compound  space group  case  method  volume [Å³/atom]  experiment
CaZrF6  #11  -  r²SCAN  12  -
Sr2CrWO6  Fm-3m  -  r²SCAN  12  -
Na4AlGe  #38  -  r²SCAN  28  -
CaMg4Sb2Te2  P-3m1  -  optB86b-vdW  28  -
Ti5ON4  #166  -  r²SCAN  10  -
MgRhSi  #62  -  GGA-PBEsol  15  -
Lu2Si2O7  C2/m  -  HSE06  13  volume = 12.51 Å³/atom (293 K, diffraction)
Ti2Hg2C  P-3m1  -  r²SCAN  16  -
Na(NH3)I  #11  -  r2SCAN+rVV10  17  -
Sc2Zr3S7  #12  -  GGA-PBEsol  20  -
MgB2O4  #148  -  r²SCAN  8  -
BaB4O7  #40  -  r²SCAN  13  -
LiSn2  #55  nonmagnetic calculation  r²SCAN  23  -
MgAlGe  #62  nonmagnetic calculation  r²SCAN  18  -
LiBeF3  #161  -  r2SCAN+rVV10  12  -
rock-salt PbTe  -  -  r2SCAN+rVV10  34  volume = 33.60 Å³/atom (diffraction)
Nb3Be2  #127  -  GGA-PBE  14  -
Li5AsO5  C2/m  -  r²SCAN  9  -
LiNbRhAl  P4/nmm  -  r²SCAN  16  -
LaNi2Si  #166  -  r²SCAN  17  volume = 17.63 Å³/atom (293 K, diffraction)
ScRhO3  R-3  -  r2SCAN+rVV10  11  -
RhSeCl  #186  -  r2SCAN+rVV10  21  -
AgI3  #166  -  r2SCAN+rVV10  38  -
TeI  #166  -  optB86b-vdW  36  TeI (P-1): volume = 38.50 Å³/atom (diffraction)